LDA+SOC run on trigonal In₂AlP₂As (space group P3m1, no. 156) finished: theoretical band gap = 0.75 eV
M06-SX run on orthorhombic ordered AlP₀.₈Sb₀.₂ (space group Imm2, no. 44), at the lattice parameters of Ga₅P₄Sb finished: theoretical band gap = 1.14 eV
DFT-r2SCAN run on LaAlH6 (space group Fm-3m) finished: theoretical band gap = 2.36 eV
r2SCAN+rVV10 run on ReTiMo2Te8 (space group Pmm2) finished: theoretical band gap = 0.00 eV
SCAN run on cubic CsRbNaAlH₆ (space group F4̄3m, no. 216), biaxial ε∥ = +1%, (001) plane finished: theoretical band gap = 2.72 eV
DFT-HSE06 run on monoclinic CsRbLi₂TiSe₄ (space group P2, no. 3) finished: theoretical band gap = 2.93 eV
HSE03 run on hexagonal Hf₄AgC₂S (space group P6̄m2, no. 187) finished: theoretical band gap = 0.00 eV
DFT-HSE06 run on tetragonal Ba₂Zn₂AsSbF₂ (space group P4mm, no. 99), ε_[100] = -1%, uniaxial finished: theoretical band gap = 0.55 eV
DFT-HSE06 run on tetragonal La₃Zn₂Si (space group P4/mmm, no. 123) finished: theoretical band gap = 0.00 eV
B1WC run on cubic CaSiO3 perovskite (space group Pm-3m), +1.5% biaxial strain in the (110) plane finished: theoretical band gap = 5.37 eV
LDA+SOC run on cubic IrRhCdGa (space group F4̄3m, no. 216) finished: theoretical band gap = 0.00 eV
optB86b-vdW run on Cu10AgAu (space group C2/m) finished: theoretical band gap = 0.00 eV
RS-DDH run on RbO3Cl (space group R3m), on the lattice of CsO3Cl finished: theoretical band gap = 9.55 eV
ωB97X run on tetragonal ordered Hf₀.₅Zr₀.₅GeO₄ (space group I4̄m2, no. 119), biaxial ε∥ = +3%, (100) plane finished: theoretical band gap = 11.00 eV
GW (G0W0@HSE06) run on 4H-germanium (space group P6₃/mmc, no. 194), ε_[112̄0] = -1.6%, uniaxial finished: theoretical band gap = 0.80 eV
HISS run on rhombohedral ordered In₀.₂₅Ga₀.₂₅Sc₀.₅N (space group R3m, no. 160) finished: theoretical band gap = 3.02 eV
DFT-HSE06 run on stannite-type Cu₂HgGeS₄ finished: theoretical band gap = 1.09 eV; vs lab value: Cu2HgGeS4 (high-temperature orthorhombic, Pmn21): band gap = 1.6 eV
HISS run on tetragonal FeRh₃Al₂ (space group P4/mmm, no. 123), under uniaxial strain of +3% in the [100] direction, other dimensions fixed finished: theoretical band gap = 0.00 eV
WC run on monoclinic SrMgO₄ (space group C2, no. 5) finished: theoretical band gap = 2.68 eV
HSEsol run on monoclinic SrSnS₃ (space group C2/m, no. 12) finished: theoretical band gap = 1.35 eV
DFT-HSE06 run on orthorhombic ordered Ga₀.₂Al₀.₈P₀.₂As₀.₈ (space group Imm2, no. 44), 3 GPa finished: theoretical band gap = 2.04 eV
DFT-PBEsol run on Al3N2P (space group Imm2), -0.8% biaxial strain in the (001) plane finished: theoretical band gap = 0.00 eV
SCAN run on Nb3Pd (space group Pm-3n) finished: theoretical band gap = 0.00 eV
HISS+SOC run on monoclinic ordered Zn₀.₅Cd₀.₅At₂ (space group P2/m, no. 10) finished: theoretical band gap = 1.47 eV
DFT-HSE06 run on orthorhombic CaSnZnSb₂ (space group Cmc2₁, no. 36) finished: theoretical band gap = 0.00 eV
PBE0-1/3+SOC run on HfTi2Pt4Sb4 (space group I-42m) finished: theoretical band gap = 2.42 eV
HSEsol+SOC run on monoclinic CsRbO₂Cl (space group Cm, no. 8) finished: theoretical band gap = 0.00 eV
DFT-HSE06 run on tetragonal BaPtAl₃ (space group I4mm, no. 107), at the lattice parameters of BaPtSi₃ finished: theoretical band gap = 0.00 eV
DFT (LDA) run on tetragonal HfAu₂ (space group I4/mmm, no. 139), at the lattice parameters of TiAu₂ finished: theoretical band gap = 0.00 eV
DFT-HSE06 run on kesterite Cu2ZnGeS4 (space group I-4), +3% biaxial strain in the (110) plane, other dimensions held finished: theoretical band gap = 1.80 eV; vs lab value: unstrained Cu2ZnGeS4 (I-4): band gap = 2.25 eV (single crystal, spectroscopic ellipsometry at room temperature)
LDA+SOC run on SrMgTiPt2 (space group I-4m2) finished: theoretical band gap = 0.00 eV
r2SCAN+D3(BJ) run on zinc-blende ZnSe (space group F4̄3m, no. 216) finished: theoretical band gap = 1.88 eV; vs lab value: band gap = 2.7 eV (bulk)